{"formula": "IrRbS2", "sg": "R-3m", "xc": "DFT-PBEsol", "directional harmonic mean hole mass ⟨1/m_h*⟩⁻¹ [m₀]": 0.802, "polycrystalline shear modulus in the Voigt-Reuss-Hill approximation [GPa]": 44.12, "Hill Young's modulus E_H [GPa]": 111.3, "stiffness matrix element C11 [GPa]": 181.5, "stiffness matrix element C12 [GPa]": 53.19}
{"formula": "CoPt2Sc3", "sg": "P4/mmm", "xc": "BEEF-vdW", "volume [Å^3/atom]": 17.3}
{"formula": "AgGaTe2", "sg": "R-3m", "case": "with the lattice vectors of InGaTe2", "xc": "DFT (LDA)", "mean density of states in a window of roughly ±0.2 eV centred on E_F [states/eV per atom]": 0.632, "⟨v_F⟩ [10⁵ m/s]": 6.550}
{"formula": "AgS2Sc", "sg": "P3m1", "xc": "rSCAN", "computed bandgap energy [eV]": 1.85}
{"formula": "Cu2NbZn3", "sg": "P4/mmm", "xc": "DFT-PBEsol", "resistivity ρ at 300 K [μΩ cm]": 12.0}
{"formula": "GaIrMgSr", "sg": "R3m", "xc": "r2SCAN+SOC", "volume [Å^3/atom]": 23.6}
{"formula": "As4Hf3", "sg": "I-43d", "xc": "DFT-r2SCAN", "lowest zone-center optical phonon frequency (negative if imaginary) [cm-1]": 58.38}
{"formula": "AsGa4N3", "sg": "Pmm2", "xc": "GFN1-xTB (tight binding)", "remark": "without LO-TO splitting", "maximum zone-center phonon frequency (no LO-TO splitting) [cm-1]": 446}
{"formula": "Ga2Al2BAs5", "sg": "R3m", "xc": "DFT-HSE06", "volume [Å^3/atom]": 21.1}
{"formula": "Al3As2Sb", "sg": "I-4m2", "case": "biaxially strained by -1.5% in the (001) plane", "xc": "TASK", "computed minimum direct energy gap [eV]": 2.349}
{"formula": "AsGa6N2P3", "sg": "P3m1", "case": "+3% biaxial (0001) strain at constant perpendicular cell length", "xc": "r2SCAN-L", "mean density of states in a window of roughly ±0.4 eV centred on E_F [states/eV per atom]": 0.057, "strain-induced change in total energy [meV atom⁻¹]": 22.47, "avg. in-plane stress (+ = tension) [GPa]": 5.860}
{"formula": "ordered In0.2Ga0.8P0.2As0.8", "sg": "R3m", "xc": "DFT-r2SCAN", "effective mass of electrons [m₀]": 0.05}
{"formula": "CdCl3Cs", "sg": "P6_3/mmc", "case": "with the lattice vectors of FrCdCl3", "lab value": "CdCl3Cs (hexagonal perovskite, P63/mmc): optical gap 5.13 eV (nanostructure, diffuse reflectance UV-vis)", "xc": "DD-r2SCANH", "computed minimum direct energy gap [eV]": 7.060}
{"formula": "ordered AlP0.5As0.5", "sg": "P2_1/m", "case": "with the lattice vectors of Ga2PAs", "xc": "sX-LDA", "computed bandgap energy [eV]": 0.61}
{"formula": "IrLaZn", "sg": "P-6m2", "xc": "optB88-vdW", "remark": "doubtful", "⟨v_F⟩ [10⁵ m/s]": 3.619}
{"formula": "AgAuSc2", "sg": "P4/mmm", "xc": "MACE-MPA-0 (machine-learned potential)", "volume [Å^3/atom]": 20.1}